Simulation summary

Crystal, Symmetry, System, experiment, Method, Volume [Å³ per atom]
Na2BrCl, P4/mmm, -, -, PET-MAD-S 1.6 (machine-learned potential), 24.2
ScMoV4, F-43m, -, -, DFT-r2SCAN, 15.1
HfSe2, Pca2_1, -, -, DFT-HSE06, 22.9
ZnAl2Te4, P4/nbm, -, -, DFT-r2SCAN, 30.0
TaPt5, Cmmm, at 4 GPa, -, PET-MAD-S 1.6 (machine-learned potential), 15.3
Ba2La2AgAuSe2Te4, Amm2, -, -, PET-OMAD-S (machine-learned potential), 30.7
BaAg2S2, P-3m1, -, volume 23.97 Å³/atom (diffraction), WC, 23.2
zinc-blende SiGe, F-43m, -, -, r2SCANh, 21.2